First-principles data

Formula	Symmetry	Case	observed	Theory	Debye temperature from elastic constants [K]
C2MoZr	P4/mmm	cell parameters taken from TaMoC2	-	DFT-r2SCAN	781.1
sodium hydroxide (NaOH)	Pbcm	-	-	DFT-PBEsol	445.3
Ge3N8Si3	C2	-	-	SevenNet-0 (machine-learned potential)	749.9
B3GaSb4	Amm2	-	-	PET-OMat-S (machine-learned potential)	345.9
AlIn2P3	I-4m2	-	-	DFT-r2SCAN	359.1
cubic strontium disilicide	-	-	Debye temperature 380 K (polycrystal, from elastic constants, quoted from Hashimoto et al.)	DFT-PBE	352.4
Li2Zn	P6/mmm	-	-	DFT-PBEsol	347.1
La2MoO6	P-31m	-	-	DFT-PBEsol	361.5